LDA predicts that SnGe₃Se₈ (P-4, no. 81) (remark: doubtful: it relaxed to a cell whose proportions differ from the given one's by over 8%) has a harmonic average of the effective mass of holes over crystal directions of 0.264 m_e.

LDA predicts that GaAlB₂N₄ (P-6m2, no. 187) has a m_e* of 0.75 m_e.

PBEsol gives a freestanding sheet of Ti₄Se₄TeS₃ an avg. NN distance r_NN of 2.468 Å, a vertical height h between the lowest and highest atoms of 3.444 Å, an a of 6.895 Å and a mean bond length between the Ti site and its 6 nearest neighbours of 2.511 Å.

r2SCAN+SOC predicts that HfZr₃N₄ (Pm-3m, no. 221) has a D(E) averaged from about 0.2 eV below to about 0.2 eV above E_F of 0.308 states/eV per atom.

PBE+D3(BJ) gives stishovite (silica) (P4₂/mnm, no. 136) an average volume per atom of 8 A^3/atom. As measured, it has a volume of 7.77 Å³/atom (300 K, diffraction).

PBE predicts that Ce₂Co₂AlAs (P4mm, no. 99) has an average volume per atom of 19 A^3/atom.

GFN1-xTB (tight binding) predicts that W₄S₃Se₅ (Pm, no. 6) (+3.6% [010]/[001] shear strain) (remark: doubtful) has a m_e* of 0.65 m_e.

PBEsol predicts that Zn₄GeSiO₈ (I-4, no. 82) has a polycrystalline shear modulus in the Voigt-Reuss-Hill approximation of 40.11 GPa, a modulus of elasticity (Hill average) of 109.1 GPa, an elastic stiffness constant C11 of 160.4 GPa, an elastic stiffness constant C12 of 116.1 GPa and an elastic stiffness constant C13 of 113.2 GPa.

revPBE gives Nb3MoS7Se (P3m1) (remark: doubtful: it includes the strain energy of another functional's geometry) an E_f of -1.0 eV atom⁻¹.

PBE predicts that Ga₃Al₅As₈ (P3m1, no. 156) ((11-20) plane strained biaxially by -1.2%) has a harmonic average of the effective mass of holes over crystal directions of 0.193 m_e, a strain energy E_s of 3.043 meV atom⁻¹ and an average in-plane stress (σ_xx + σ_yy)/2 (tensile > 0) of -1.693 GPa.

r2SCAN predicts that Pb₂SO₅ (C2/m, no. 12) ((001) plane strained biaxially by -1%) has a maximum first-shell bond length around sulfur of 1.483 Å and a relative change in the (001) interplanar spacing of 0.876 %.

PBE predicts that Mo₄MnSi₃ (I4/mcm, no. 140) has an E_f of -0.4 eV atom⁻¹.

r2SCAN gives Sn₂SiGe₃ (P3m1, no. 156) ((0001) plane strained biaxially by -1.5%) a computed energy gap of 0.0 eV.

LDA (VWN) gives NbTiN2 (P-6m2) a D(E) averaged from about 0.2 eV below to about 0.2 eV above E_F of 0.454 states/eV per atom and a ⟨v_F⟩ of 3.731 10⁵ m/s.

PBE+U gives V₆Ag₃O₁₃ (C2/m, no. 12) a net magnetization of 0.3 μB per atom.

MEAM (force field) predicts that Si2C (P3m1) has an average volume per atom of 13 A^3/atom.